When rhombohedral Ru$_{3}$AlCo$_{3}$ in R3m (uniaxially strained by -3.6% along [0001], zero transverse strain) is calculated with r2SCAN (remark: not the ground state), the total magnetic moment per atom is 1.11 Bohr magnetons per atom.
We ran rVV10 on monoclinic C$_{6}$F$_{6}$ in P2$_{1}$/c and found that its V/N is 11.8 Å³ per atom. In experiments on C6F6 (I41/a), the volume is 12.62 Å³/atom (125 K, diffraction).